pyrite-type manganese ditelluride (space group Pa-3) / rev-vdW-DF2 (remark: in its own antiferromagnetic order) / magnetization M 0.00 μ_B/atom
bcc niobium / PET-OMAD, Reuss's bound at 300 K, on a structure that the potential relaxed and DFT didn't / B0 145 GPa [expt.: bulk modulus 171 GPa (bcc)]
cotunnite (PbCl2) (space group Pnma) / r²SCAN / volume per atom 26.7 Å³/atom [expt.: volume 25.91 Å³/atom (diffraction)]
Li2O (space group Fm-3m) / MACE-MPA-0 (a learned potential that was trained on PBE), at its own relaxed structure and not DFT's / E_f -1.79 eV atom⁻¹ [expt.: formation enthalpy -594 kJ/mol, or -2.05 eV/atom (298 K)]
cubic strontium aluminum niobate (Sr2AlNbO6) (space group Fm-3m) / r2SCAN0 / ε∞ 3.84
trirutile zinc antimonate / GGA-PBEsol / unit-cell parameter a 4.692 Å / cell length c 9.330 Å [expt.: a = 4.66, c = 9.24 Å (tetragonal)]
cubic cesium silver bismuth bromide / B3LYP / highest zone-center phonon frequency with LO-TO splitting 162 1/cm
OsSb2 (space group Pnnm), on the r2SCAN structure / PBE0 / calculated energy gap 1.46 eV [expt.: band gap 0.2 eV]
cubic CeRh3 (space group Pm-3m) / r²SCAN / energy required to separate the solid into free neutral atoms 5.72 eV atom⁻¹
KSbSe2 (space group P-1), on the r2SCAN+rVV10 structure / DD-RSH-CAM with spin-orbit coupling / calculated energy gap 2.38 eV
La4FeSb2Se10 (space group Pbcm) / revPBE / Fe spin moment 3.11 μ_B
Sr2PbO4-type cadmium stannate, at the r2SCAN geometry / PBE0 / calculated smallest direct gap 2.78 eV
trigonal tellurium, structure relaxed with r2SCAN+rVV10 / PBE0 / calculated energy gap 1.17 eV [expt.: band gap 0.33 eV (298 K)]
rock-salt NaBr (space group Fm-3m) / revPBE+D3 / highest zone-center phonon frequency with LO-TO splitting 216 1/cm / ωLO(Γ) 216 1/cm [expt.: zone-centre LO phonon 207 cm⁻¹]
C14 ScMn2 (space group P63/mmc) / rev-vdW-DF2 / Mn spin moment 1.30 μ_B
AuCu3-type YbIn3 / LAK / E_f -0.43 eV atom⁻¹